Calculated properties

In experiments on NiO (Fm-3m), the static permittivity is 12 (NaCl type). At the PBE0 level, NiO [Fm-3m] shows a static permittivity of 12.2.
Experiment gives Na2SO4 (Fddd) a static permittivity of 7.9 (298 K). According to PBE0, thenardite (sodium sulphate) [No. 70] has a static permittivity of 5.8.
Experiment gives GdAlO3 (Pnma) a static permittivity of 18.4 (ceramic, at 10 GHz). At the r2SCAN+rVV10, with HSE06's ε∞ level, orthorhombic gadolinium aluminate shows a static permittivity of 18.7.
Experiment gives SrGeO3 (Pm-3m) a static permittivity of 100 (perovskite, approximate, powder compact, capacitance at 100 kHz, decompressed high-pressure phase, far-IR reflectivity and capacitance). According to r2SCAN+D3, cubic perovskite strontium germanate has a static permittivity of 19.4.
According to revPBE, CdCl2-type NiCl2 [R-3m] (remark: it relaxed far from the starting structure) has a static permittivity of 5.0.
Experiment gives Mg4Nb2O9 (P-3c1) a static permittivity of 12.4 (powder, microwave dielectric measurement). At the r2SCAN level, Mg4Nb2O9 [No. 165] shows a static permittivity of 13.2.
At the BLYP level, cubic boron arsenide shows a static permittivity of 9.8.
In experiments on CaTa4O11 (P6322), the static permittivity is 52.3 (along c, LCR meter). At the r2SCANh level, calciotantite (CaTa4O11) shows a static permittivity of 35.9.
Measurements on CsI (Pm-3m) find a static permittivity of 6.59. According to r2SCAN, B2 cesium iodide has a static permittivity of 7.0.
As measured, CaO (Fm-3m) has a static permittivity of 11.8 (283 K, dielectric measurement at 2 MHz). According to r2SCANh, rock-salt quicklime has a static permittivity of 13.4.
Measurements on CaCO3 (R-3c) find a static permittivity of 8 (calcite). According to B3LYP, calcite calcium carbonate has a static permittivity of 7.5.
As measured, NiI2 (R-3m) has a static permittivity of 8 (in the basal plane, infrared reflectivity). At the r2SCAN+D3, with HSE06's ε∞ level, CdCl2-type nickel(II) iodide [No. 166] shows a static permittivity of 7.0.
When SrCl2 (Fm-3m) is measured, the static permittivity is 9.19 (298 K). According to r2SCAN+rVV10, fluorite-type SrCl2 [Fm-3m] has a static permittivity of 7.0.
According to r2SCAN0, hambergite (Be2(BO3)(OH)) has a static permittivity of 4.5.
Experimentally, Bi2Mo2O9 (P21/c) has a static permittivity of 38 (ceramic, at microwave frequency). According to r2SCAN+D3, Bi2Mo2O9 [No. 14] (remark: D3 may have made this false) has a static permittivity of 31.3.
In experiments on KF (Fm-3m), the static permittivity is 5.5 (NaCl type, infrared reflectivity oscillator fit). At the PBE0 level, B1 potassium fluoride shows a static permittivity of 6.0.
According to HSE06, LiFePO4 [Pnma] has a static permittivity of 8.8.
As measured, CuBr (F-43m) has a static permittivity of 8 (ZnS type). At the PBEsol level, gamma-CuBr [F-43m] shows a static permittivity of 8.7.
In experiments on Li2MoO4 (R-3), the static permittivity is 5.5 (ceramic, microwave frequency). At the HSE06+D3 level, phenakite-type dilithium molybdate shows a static permittivity of 5.2.
Experimentally, CdCr2S4 (Fd-3m) has a static permittivity of 9.66 (spinel, 79 K). At the HSEsol level, spinel CdCr2S4 [Fd-3m] shows a static permittivity of 10.1.
Experimentally, GaN (P63mc) has a static permittivity of 9 (hexagonal, 298 K). At the r2SCAN0 level, wurtzite GaN [P63mc] shows a static permittivity of 9.2.
In experiments on NaIO4 (I41/a), the static permittivity is 6.3 (scheelite structure, polycrystal, 298 K). At the B3LYP level, scheelite-type sodium periodate shows a static permittivity of 9.4.
Experiment gives Sr(Y0.5Ta0.5)O3 (alloy, perovskite) a static permittivity of 28 (ceramic, microwave frequency). At the r2SCAN level, double perovskite strontium yttrium tantalate shows a static permittivity of 25.7.
Experiment gives Ga2O3 (C2/m) a static permittivity of 10 (approximate). According to r2SCAN+D3, beta-Ga2O3 [C2/m] has a static permittivity of 10.8.
Measurements on Bi2O2Se (I4/mmm) find a static permittivity of 150 (along c). At the revPBE+D3 level, bismuth oxyselenide [No. 139] shows a static permittivity of 115.0.
When CoTiO3 (R-3) is measured, the static permittivity is 19.5 (ceramic, microwave frequency). According to r2SCAN, with HSE06's ε∞, ilmenite-type cobalt(II) titanate has a static permittivity of 20.7.
In the lab, Ba2GdNbO6 (I4/m) shows a static permittivity of 40 (Hakki-Coleman resonator). At the LDA level, Ba2GdNbO6 [I4/m] shows a static permittivity of 45.0.
In the lab, SrF2 (Fm-3m) shows a static permittivity of 6.45 (single crystal, 300 K, at 8.5 GHz). At the HSE06 level, cubic strontium fluoride [No. 225] shows a static permittivity of 7.2.
When GeS (Pnma) is measured, the static permittivity is 25.1 (along c). At the PBE0 level, orthorhombic germanium monosulfide [No. 62] shows a static permittivity of 14.9.
Measurements on CdTe (F-43m) find a static permittivity of 10.4 (zincblende, 300 K). According to revPBE, zinc-blende cadmium telluride [No. 216] has a static permittivity of 12.9.
When BN (F-43m) is measured, the static permittivity is 7.1 (cubic, 300 K, IR reflectivity). According to revPBE+D3, c-boron nitride has a static permittivity of 6.9.
In the lab, PbO (P4/nmm) shows a static permittivity of 25.9 (tetragonal, 298 K). At the BLYP level, lead monoxide [No. 129] (remark: it relaxed far from the starting structure) shows a static permittivity of 7.3.